Formula	Space group	Case	Method	Remark	Result	measured
TlCoF4	P4/nmm	-	r2SCAN+U	-	atomic volume 15.9 A^3/atom	-
Y2AsO2	P-3m1	-	DFT-r2SCAN	-	ρ_calc 5.37 g/cm^3; E_compound − E_competing phases 111 meV/atom; cohesive energy per atom 6.31 eV per atom; total DOS at the Fermi energy 0.32 per eV per atom	-
MnSb4	P21/c	-	r2SCAN+rVV10	-	magnetization M 0.00 μ_B/atom	-
Ca2Ni3O6	C2/m	-	r2SCAN+U	the magnetic order is undecided	magnetization M 0.00 μ_B/atom	-
Li5YbMgBi3	I4mm	-	DFT-r2SCAN	-	ρ_calc 6.40 g/cm^3; E_compound − E_competing phases 40 meV/atom; cohesive energy per atom 2.49 eV per atom; total DOS at the Fermi energy 0.40 per eV per atom	-
spinel Lu2MgS4	-	-	DFT-r2SCAN	-	E_form -2.15 eV per atom	-
Ba2GdCu3O6	P4/mmm	-	DFT-r2SCAN	-	E_form -2.11 eV per atom	-
Fe3Ni3Al2Si12	Imm2	-	DFT-r2SCAN	-	ρ_calc 4.78 g/cm^3; E_compound − E_competing phases 133 meV/atom; cohesive energy per atom 4.77 eV per atom; total DOS at the Fermi energy 0.30 per eV per atom	-
CdGaAlTe4	Pc	-	r2SCAN+rVV10	-	E_form -0.49 eV per atom	-
alpha-GeSe	Pnma	-	rev-vdW-DF2	-	atomic volume 23.9 A^3/atom	volume 22.91 Å³/atom (diffraction)
Mn2OF2	I-42d	-	a learned potential, which relaxed it where DFT didn't	-	V (MLIP-relaxed) 12.15 A^3/atom; MLIP formation energy of the MLIP-relaxed structure -2.560 eV per atom; energy above the hull after geometry optimization with a machine-learning force field alone 48 meV/atom	-
LaCoAlCmO6	P21	-	r2SCAN+U	-	maximum local moment m_max 6.43 μB; μ0M 0.00 T; magnetic energy difference ΔE = E_other − EFM (lowest-energy other order) -6 meV per magnetic atom	-
Mn3NiZnIn	P3m1	-	DFT-r2SCAN	-	magnetization M 2.09 μ_B/atom	-
AgFeF5	C2/m	-	r2SCAN+U	-	E_form -2.06 eV per atom	-
InVCl2F2	P4/mmm	-	r2SCAN+U	-	ρ_calc 3.64 g/cm^3; E_compound − E_competing phases 66 meV/atom	-
CsBeAlP2	I-4m2	-	DFT-r2SCAN	-	E_form -0.67 eV per atom	-
Ra2PbTeO6	R-3	start: r²SCAN	GW (G₀W₀@r2SCAN)	-	theoretical band gap 3.35 eV	-
Cs2K3AgAs2	P63/mmc	-	r2SCAN+rVV10	-	ρ_calc 3.54 g/cm^3; cohesive energy per atom 2.18 eV per atom	-
Tl2PdBr5Cl	Cm	-	DFT-HSE06	-	theoretical smallest valence-to-conduction band separation at the same k-point 1.73 eV	-
RbYMnTe3	Cmcm	-	r2SCAN+rVV10	-	E_form -1.31 eV per atom	-
spinel cadmium aluminum sulfide	-	-	r2SCANh	-	magnetization M 0.00 μ_B/atom	-
GdNi2Ir3	P6/mmm	-	DFT-r2SCAN	-	maximum local moment m_max 7.03 μB; μ0M 0.85 T; abs(P(EF)) 1 %; magnetic energy difference ΔE = E_other − EFM (lowest-energy other order) 3 meV per magnetic atom	-
NaCo2Se2	I4/mmm	-	DFT-r2SCAN	-	atomic volume 19.1 A^3/atom	-
Cs3EuCl6	P21/c	-	DFT-PBE	-	E_form -2.07 eV per atom	-
KVTcO5	P21/m	-	r2SCAN+U	-	maximum local moment m_max 0.48 μB; μ0M 0.10 T	-
KNaIn2Te4	I-4	-	DFT-HSE06	-	E_form -0.75 eV per atom	-
Li7Bi2S3Br7	P3m1	-	DFT-HSE06	-	theoretical band gap 0.77 eV	-
LaGdC4	Cmmm	-	DFT-r2SCAN	-	elastic shear modulus 39 GPa; Young's modulus E 105 GPa	-
CsPaSe3	Pnma	-	r2SCAN+rVV10	-	atomic volume 34.3 A^3/atom	-
CaMn2C2	I4/mmm	-	DFT-r2SCAN	-	atomic volume 12.4 A^3/atom	-
Rh4Pt2BeAl6	R-3m	-	DFT-r2SCAN	-	E_form -1.07 eV per atom	-
SrCd2	P63/mmc	-	DFT-r2SCAN	-	theoretical band gap 0.00 eV	-